crystal & space group & case & theory & result & lab value \\
\hline
zinc blende cadmium(II) telluride & - & element: Te & r²SCAN, harmonic & lowest optical phonon frequency ω$_{opt}$(Γ) in r2SCAN (< 0 if imaginary) 136 cm⁻¹; highest zone-centre mode frequency from r²SCAN, neglecting LO–TO splitting 136 cm⁻¹; min. cell-doubling phonon freq. (r2SCAN, imaginary as negative) 29 cm⁻¹; largest imaginary phonon frequency (r2SCAN, given as negative, 0 if none) 0 cm⁻¹; highest phonon frequency calculated with r2SCAN 162 cm⁻¹; average phonon frequency (r2SCAN) 99 cm⁻¹ & highest zone-centre phonon = 141 cm⁻¹ (Raman scattering) \\
Cs$_{2}$RbAg$_{3}$Sb$_{2}$ & R$\bar{3}$m & element: Rb & r²SCAN, harmonic & lowest optical phonon frequency ω$_{opt}$(Γ) in r2SCAN (< 0 if imaginary) 25 cm⁻¹; highest zone-centre mode frequency from r²SCAN, neglecting LO–TO splitting 193 cm⁻¹; min. cell-doubling phonon freq. (r2SCAN, imaginary as negative) 8 cm⁻¹; largest imaginary phonon frequency (r2SCAN, given as negative, 0 if none) -8 cm⁻¹; highest phonon frequency calculated with r2SCAN 198 cm⁻¹ & - \\
Zr3Mo2S10 & P312 & - & r²SCAN+rVV10, harmonic & lowest optical phonon frequency ω$_{opt}$(Γ) in r2SCAN (< 0 if imaginary) 2 cm⁻¹; highest zone-centre mode frequency from r²SCAN, neglecting LO–TO splitting 472 cm⁻¹; min. cell-doubling phonon freq. (r2SCAN, imaginary as negative) 2 cm⁻¹; largest imaginary phonon frequency (r2SCAN, given as negative, 0 if none) 0 cm⁻¹; highest phonon frequency calculated with r2SCAN 472 cm⁻¹; average phonon frequency (r2SCAN) 250 cm⁻¹ & - \\
copper(I) aluminate & Fd$\bar{3}$m & - & r²SCAN, harmonic & lowest optical phonon frequency ω$_{opt}$(Γ) in r2SCAN (< 0 if imaginary) -94 cm⁻¹; highest zone-centre mode frequency from r²SCAN, neglecting LO–TO splitting 653 cm⁻¹; min. cell-doubling phonon freq. (r2SCAN, imaginary as negative) -85 cm⁻¹; largest imaginary phonon frequency (r2SCAN, given as negative, 0 if none) -94 cm⁻¹; highest phonon frequency calculated with r2SCAN 695 cm⁻¹ & CuAlO2 (rhombohedral delafossite, R-3m): highest zone-centre phonon = 767.2 cm⁻¹ (Raman spectroscopy) \\
lithium fluoroborate & I4$_{1}$/amd & - & r²SCAN, harmonic & lowest optical phonon frequency ω$_{opt}$(Γ) in r2SCAN (< 0 if imaginary) 62 cm⁻¹; highest zone-centre mode frequency from r²SCAN, neglecting LO–TO splitting 1093 cm⁻¹; min. cell-doubling phonon freq. (r2SCAN, imaginary as negative) 53 cm⁻¹; largest imaginary phonon frequency (r2SCAN, given as negative, 0 if none) 0 cm⁻¹; highest phonon frequency calculated with r2SCAN 1215 cm⁻¹; average phonon frequency (r2SCAN) 424 cm⁻¹ & - \\
LaRh$_{2}$Ge$_{7}$ & Cmmm & - & r²SCAN, harmonic & lowest optical phonon frequency ω$_{opt}$(Γ) in r2SCAN (< 0 if imaginary) 28 cm⁻¹; highest zone-centre mode frequency from r²SCAN, neglecting LO–TO splitting 277 cm⁻¹; min. cell-doubling phonon freq. (r2SCAN, imaginary as negative) 16 cm⁻¹; largest imaginary phonon frequency (r2SCAN, given as negative, 0 if none) 0 cm⁻¹; highest phonon frequency calculated with r2SCAN 293 cm⁻¹; average phonon frequency (r2SCAN) 147 cm⁻¹ & - \\
MoSeS & P3m1 & - & r²SCAN+rVV10, harmonic & lowest optical phonon frequency ω$_{opt}$(Γ) in r2SCAN (< 0 if imaginary) 10 cm⁻¹; highest zone-centre mode frequency from r²SCAN, neglecting LO–TO splitting 462 cm⁻¹; min. cell-doubling phonon freq. (r2SCAN, imaginary as negative) -259 cm⁻¹; most negative phonon frequency with r2SCAN+rVV10 (imaginary shown as negative, 0 if no mode is imaginary) -259 cm⁻¹; highest phonon frequency calculated with r2SCAN 462 cm⁻¹ & MoSeS (Janus 2H-type monolayer, P3m1): highest zone-centre phonon = 441 cm⁻¹ (monolayer, 298 K, Raman) \\
ThZr$_{2}$B$_{6}$ & P6/mmm & - & r²SCAN, harmonic & lowest optical phonon frequency ω$_{opt}$(Γ) in r2SCAN (< 0 if imaginary) 116 cm⁻¹; highest zone-centre mode frequency from r²SCAN, neglecting LO–TO splitting 741 cm⁻¹; min. cell-doubling phonon freq. (r2SCAN, imaginary as negative) 66 cm⁻¹; largest imaginary phonon frequency (r2SCAN, given as negative, 0 if none) 0 cm⁻¹; highest phonon frequency calculated with r2SCAN 745 cm⁻¹; average phonon frequency (r2SCAN) 449 cm⁻¹ & - \\
Na3In4Te8 & P422 & element: Na, at: M & r²SCAN+rVV10, harmonic & lowest optical phonon frequency ω$_{opt}$(Γ) in r2SCAN (< 0 if imaginary) 33 cm⁻¹; highest zone-centre mode frequency from r²SCAN, neglecting LO–TO splitting 193 cm⁻¹; min. cell-doubling phonon freq. (r2SCAN, imaginary as negative) 11 cm⁻¹; largest imaginary phonon frequency (r2SCAN, given as negative, 0 if none) 0 cm⁻¹; highest phonon frequency calculated with r2SCAN 193 cm⁻¹; average phonon frequency (r2SCAN) 94 cm⁻¹ & - \\
Re$_{3}$SnAs$_{6}$ & R$\bar{3}$m & element: Sn & r²SCAN+rVV10, harmonic & lowest optical phonon frequency ω$_{opt}$(Γ) in r2SCAN (< 0 if imaginary) 73 cm⁻¹; highest zone-centre mode frequency from r²SCAN, neglecting LO–TO splitting 273 cm⁻¹; min. cell-doubling phonon freq. (r2SCAN, imaginary as negative) 70 cm⁻¹; largest imaginary phonon frequency (r2SCAN, given as negative, 0 if none) 0 cm⁻¹; highest phonon frequency calculated with r2SCAN 282 cm⁻¹; average phonon frequency (r2SCAN) 189 cm⁻¹ & - \\
C49 hafnium disilicide & Cmcm & - & r²SCAN, harmonic & lowest optical phonon frequency ω$_{opt}$(Γ) in r2SCAN (< 0 if imaginary) 112 cm⁻¹; highest zone-centre mode frequency from r²SCAN, neglecting LO–TO splitting 454 cm⁻¹; min. cell-doubling phonon freq. (r2SCAN, imaginary as negative) 75 cm⁻¹; largest imaginary phonon frequency (r2SCAN, given as negative, 0 if none) 0 cm⁻¹; highest phonon frequency calculated with r2SCAN 460 cm⁻¹; average phonon frequency (r2SCAN) 246 cm⁻¹ & - \\
LiSr$_{3}$SbO$_{6}$ & R$\bar{3}$c & element: Sb & r²SCAN, harmonic & lowest optical phonon frequency ω$_{opt}$(Γ) in r2SCAN (< 0 if imaginary) 101 cm⁻¹; highest zone-centre mode frequency from r²SCAN, neglecting LO–TO splitting 672 cm⁻¹; min. cell-doubling phonon freq. (r2SCAN, imaginary as negative) 55 cm⁻¹; largest imaginary phonon frequency (r2SCAN, given as negative, 0 if none) 0 cm⁻¹; highest phonon frequency calculated with r2SCAN 680 cm⁻¹; average phonon frequency (r2SCAN) 295 cm⁻¹ & - \\
caesium hexafluorozirconate & P$\bar{3}$m1 & - & r²SCAN, harmonic & lowest optical phonon frequency ω$_{opt}$(Γ) in r2SCAN (< 0 if imaginary) 57 cm⁻¹; highest zone-centre mode frequency from r²SCAN, neglecting LO–TO splitting 568 cm⁻¹; min. cell-doubling phonon freq. (r2SCAN, imaginary as negative) 41 cm⁻¹; largest imaginary phonon frequency (r2SCAN, given as negative, 0 if none) 0 cm⁻¹; highest phonon frequency calculated with r2SCAN 569 cm⁻¹; average phonon frequency (r2SCAN) 204 cm⁻¹ & - \\
MgPt & P4/mmm & - & r²SCAN, harmonic & lowest optical phonon frequency ω$_{opt}$(Γ) in r2SCAN (< 0 if imaginary) 240 cm⁻¹; highest zone-centre mode frequency from r²SCAN, neglecting LO–TO splitting 270 cm⁻¹; min. cell-doubling phonon freq. (r2SCAN, imaginary as negative) 53 cm⁻¹; largest imaginary phonon frequency (r2SCAN, given as negative, 0 if none) 0 cm⁻¹; highest phonon frequency calculated with r2SCAN 369 cm⁻¹; average phonon frequency (r2SCAN) 188 cm⁻¹ & - \\
GeIr$_{2}$Se$_{3}$ & P2$_{1}$ & element: Ge & r²SCAN+rVV10, harmonic & lowest optical phonon frequency ω$_{opt}$(Γ) in r2SCAN (< 0 if imaginary) 111 cm⁻¹; highest zone-centre mode frequency from r²SCAN, neglecting LO–TO splitting 273 cm⁻¹; min. cell-doubling phonon freq. (r2SCAN, imaginary as negative) 71 cm⁻¹; largest imaginary phonon frequency (r2SCAN, given as negative, 0 if none) 0 cm⁻¹; highest phonon frequency calculated with r2SCAN 279 cm⁻¹; average phonon frequency (r2SCAN) 191 cm⁻¹ & - \\
ZnAl$_{2}$GeN$_{4}$ & I$\bar{4}$2m & element: Ge & r²SCAN+rVV10, harmonic & lowest optical phonon frequency ω$_{opt}$(Γ) in r2SCAN (< 0 if imaginary) 195 cm⁻¹; highest zone-centre mode frequency from r²SCAN, neglecting LO–TO splitting 750 cm⁻¹; min. cell-doubling phonon freq. (r2SCAN, imaginary as negative) 143 cm⁻¹; largest imaginary phonon frequency (r2SCAN, given as negative, 0 if none) 0 cm⁻¹; highest phonon frequency calculated with r2SCAN 863 cm⁻¹; average phonon frequency (r2SCAN) 477 cm⁻¹ & - \\
Lu$_{2}$InH$_{2}$ & I4/mmm & element: In & r²SCAN, harmonic & lowest optical phonon frequency ω$_{opt}$(Γ) in r2SCAN (< 0 if imaginary) 106 cm⁻¹; highest zone-centre mode frequency from r²SCAN, neglecting LO–TO splitting 1125 cm⁻¹; min. cell-doubling phonon freq. (r2SCAN, imaginary as negative) 52 cm⁻¹; largest imaginary phonon frequency (r2SCAN, given as negative, 0 if none) 0 cm⁻¹; highest phonon frequency calculated with r2SCAN 1131 cm⁻¹; average phonon frequency (r2SCAN) 489 cm⁻¹ & - \\
NaAcTe$_{2}$ & R$\bar{3}$m & element: Na & r²SCAN, harmonic & lowest optical phonon frequency ω$_{opt}$(Γ) in r2SCAN (< 0 if imaginary) 84 cm⁻¹; highest zone-centre mode frequency from r²SCAN, neglecting LO–TO splitting 140 cm⁻¹; min. cell-doubling phonon freq. (r2SCAN, imaginary as negative) 24 cm⁻¹; largest imaginary phonon frequency (r2SCAN, given as negative, 0 if none) 0 cm⁻¹; highest phonon frequency calculated with r2SCAN 160 cm⁻¹; average phonon frequency (r2SCAN) 89 cm⁻¹ & - \\
Ni$_{6}$Si$_{2}$B & P$\bar{6}$2m & - & r²SCAN, harmonic & lowest optical phonon frequency ω$_{opt}$(Γ) in r2SCAN (< 0 if imaginary) 160 cm⁻¹; highest zone-centre mode frequency from r²SCAN, neglecting LO–TO splitting 581 cm⁻¹; min. cell-doubling phonon freq. (r2SCAN, imaginary as negative) -23 cm⁻¹; largest imaginary phonon frequency (r2SCAN, given as negative, 0 if none) -23 cm⁻¹; highest phonon frequency calculated with r2SCAN 650 cm⁻¹ & - \\
lithium tetrachloroiodate & P$\bar{1}$ & - & r²SCAN+D4, harmonic & lowest optical phonon frequency ω$_{opt}$(Γ) in r2SCAN (< 0 if imaginary) 71 cm⁻¹; highest zone-centre mode frequency from r²SCAN, neglecting LO–TO splitting 357 cm⁻¹; min. cell-doubling phonon freq. (r2SCAN, imaginary as negative) 27 cm⁻¹; largest imaginary phonon frequency (r2SCAN, given as negative, 0 if none) 0 cm⁻¹; highest phonon frequency calculated with r2SCAN 383 cm⁻¹; average phonon frequency (r2SCAN) 158 cm⁻¹ & - \\
RuRhSb2 & Pmc21 & element: Sb & r²SCAN+rVV10, harmonic & lowest optical phonon frequency ω$_{opt}$(Γ) in r2SCAN (< 0 if imaginary) 87 cm⁻¹; highest zone-centre mode frequency from r²SCAN, neglecting LO–TO splitting 257 cm⁻¹; min. cell-doubling phonon freq. (r2SCAN, imaginary as negative) 62 cm⁻¹; largest imaginary phonon frequency (r2SCAN, given as negative, 0 if none) 0 cm⁻¹; highest phonon frequency calculated with r2SCAN 259 cm⁻¹; average phonon frequency (r2SCAN) 160 cm⁻¹ & - \\
aluminium oxide & Cmc2$_{1}$ & - & r²SCAN, harmonic & lowest optical phonon frequency ω$_{opt}$(Γ) in r2SCAN (< 0 if imaginary) 111 cm⁻¹; highest zone-centre mode frequency from r²SCAN, neglecting LO–TO splitting 921 cm⁻¹; min. cell-doubling phonon freq. (r2SCAN, imaginary as negative) 40 cm⁻¹; largest imaginary phonon frequency (r2SCAN, given as negative, 0 if none) 0 cm⁻¹; highest phonon frequency calculated with r2SCAN 978 cm⁻¹; average phonon frequency (r2SCAN) 492 cm⁻¹ & Al2O3 (corundum, R-3c): highest zone-centre phonon = 751 cm⁻¹ (ceramic, Raman backscattering) \\
FrRb$_{2}$GeF$_{7}$ & P4/mbm & element: Rb & r²SCAN, harmonic & lowest optical phonon frequency ω$_{opt}$(Γ) in r2SCAN (< 0 if imaginary) 41 cm⁻¹; highest zone-centre mode frequency from r²SCAN, neglecting LO–TO splitting 615 cm⁻¹; min. cell-doubling phonon freq. (r2SCAN, imaginary as negative) 22 cm⁻¹; largest imaginary phonon frequency (r2SCAN, given as negative, 0 if none) 0 cm⁻¹; highest phonon frequency calculated with r2SCAN 631 cm⁻¹; average phonon frequency (r2SCAN) 227 cm⁻¹ & - \\
SrPd$_{3}$Be$_{2}$ & P6/mmm & at: L & r²SCAN, harmonic & lowest optical phonon frequency ω$_{opt}$(Γ) in r2SCAN (< 0 if imaginary) 87 cm⁻¹; highest zone-centre mode frequency from r²SCAN, neglecting LO–TO splitting 510 cm⁻¹; min. cell-doubling phonon freq. (r2SCAN, imaginary as negative) 38 cm⁻¹; largest imaginary phonon frequency (r2SCAN, given as negative, 0 if none) 0 cm⁻¹; highest phonon frequency calculated with r2SCAN 538 cm⁻¹; average phonon frequency (r2SCAN) 211 cm⁻¹ & - \\
NaAcPo$_{2}$ & R$\bar{3}$m & element: Na & r²SCAN, harmonic & lowest optical phonon frequency ω$_{opt}$(Γ) in r2SCAN (< 0 if imaginary) 65 cm⁻¹; highest zone-centre mode frequency from r²SCAN, neglecting LO–TO splitting 131 cm⁻¹; min. cell-doubling phonon freq. (r2SCAN, imaginary as negative) 21 cm⁻¹; largest imaginary phonon frequency (r2SCAN, given as negative, 0 if none) 0 cm⁻¹; highest phonon frequency calculated with r2SCAN 149 cm⁻¹; average phonon frequency (r2SCAN) 77 cm⁻¹ & - \\
delta-titanium mononitride & - & - & r²SCAN, harmonic & lowest optical phonon frequency ω$_{opt}$(Γ) in r2SCAN (< 0 if imaginary) 522 cm⁻¹; highest zone-centre mode frequency from r²SCAN, neglecting LO–TO splitting 522 cm⁻¹; min. cell-doubling phonon freq. (r2SCAN, imaginary as negative) 187 cm⁻¹; largest imaginary phonon frequency (r2SCAN, given as negative, 0 if none) 0 cm⁻¹; highest phonon frequency calculated with r2SCAN 601 cm⁻¹; average phonon frequency (r2SCAN) 393 cm⁻¹ & - \\
Sc$_{3}$BN & P3m1 & - & r²SCAN, harmonic & lowest optical phonon frequency ω$_{opt}$(Γ) in r2SCAN (< 0 if imaginary) 139 cm⁻¹; highest zone-centre mode frequency from r²SCAN, neglecting LO–TO splitting 597 cm⁻¹; min. cell-doubling phonon freq. (r2SCAN, imaginary as negative) 54 cm⁻¹; largest imaginary phonon frequency (r2SCAN, given as negative, 0 if none) 0 cm⁻¹; highest phonon frequency calculated with r2SCAN 597 cm⁻¹; average phonon frequency (r2SCAN) 311 cm⁻¹ & - \\
LaNi$_{4}$Sn$_{2}$ & I4/mcm & element: Sn & r²SCAN, harmonic & lowest optical phonon frequency ω$_{opt}$(Γ) in r2SCAN (< 0 if imaginary) 74 cm⁻¹; highest zone-centre mode frequency from r²SCAN, neglecting LO–TO splitting 261 cm⁻¹; min. cell-doubling phonon freq. (r2SCAN, imaginary as negative) -17 cm⁻¹; largest imaginary phonon frequency (r2SCAN, given as negative, 0 if none) -17 cm⁻¹; highest phonon frequency calculated with r2SCAN 266 cm⁻¹ & - \\
calcium nickel nitride & P4$_{2}$/mmc & at: X & r²SCAN, harmonic & lowest optical phonon frequency ω$_{opt}$(Γ) in r2SCAN (< 0 if imaginary) 120 cm⁻¹; highest zone-centre mode frequency from r²SCAN, neglecting LO–TO splitting 848 cm⁻¹; min. cell-doubling phonon freq. (r2SCAN, imaginary as negative) 68 cm⁻¹; largest imaginary phonon frequency (r2SCAN, given as negative, 0 if none) 0 cm⁻¹; highest phonon frequency calculated with r2SCAN 871 cm⁻¹; average phonon frequency (r2SCAN) 321 cm⁻¹ & - \\
VRuAs & F$\bar{4}$3m & - & r²SCAN, harmonic & lowest optical phonon frequency ω$_{opt}$(Γ) in r2SCAN (< 0 if imaginary) 217 cm⁻¹; highest zone-centre mode frequency from r²SCAN, neglecting LO–TO splitting 259 cm⁻¹; min. cell-doubling phonon freq. (r2SCAN, imaginary as negative) 113 cm⁻¹; largest imaginary phonon frequency (r2SCAN, given as negative, 0 if none) 0 cm⁻¹; highest phonon frequency calculated with r2SCAN 337 cm⁻¹; average phonon frequency (r2SCAN) 214 cm⁻¹ & - \\
Sr$_{4}$As$_{2}$O & I4/mmm & - & r²SCAN, harmonic & lowest optical phonon frequency ω$_{opt}$(Γ) in r2SCAN (< 0 if imaginary) 50 cm⁻¹; highest zone-centre mode frequency from r²SCAN, neglecting LO–TO splitting 357 cm⁻¹; min. cell-doubling phonon freq. (r2SCAN, imaginary as negative) 19 cm⁻¹; largest imaginary phonon frequency (r2SCAN, given as negative, 0 if none) 0 cm⁻¹; highest phonon frequency calculated with r2SCAN 451 cm⁻¹; average phonon frequency (r2SCAN) 139 cm⁻¹ & - \\
Li3Cu2SbO6 & C2/m & - & harmonic phonons (r²SCAN, with PBEsol's Born charges) & lowest optical phonon frequency ω$_{opt}$(Γ) in r2SCAN (< 0 if imaginary) 61 cm⁻¹; highest zone-centre mode frequency from r²SCAN, neglecting LO–TO splitting 666 cm⁻¹; min. cell-doubling phonon freq. (r2SCAN, imaginary as negative) -29 cm⁻¹; largest imaginary phonon frequency (r2SCAN, given as negative, 0 if none) -29 cm⁻¹; highest phonon frequency calculated with r2SCAN 695 cm⁻¹ & - \\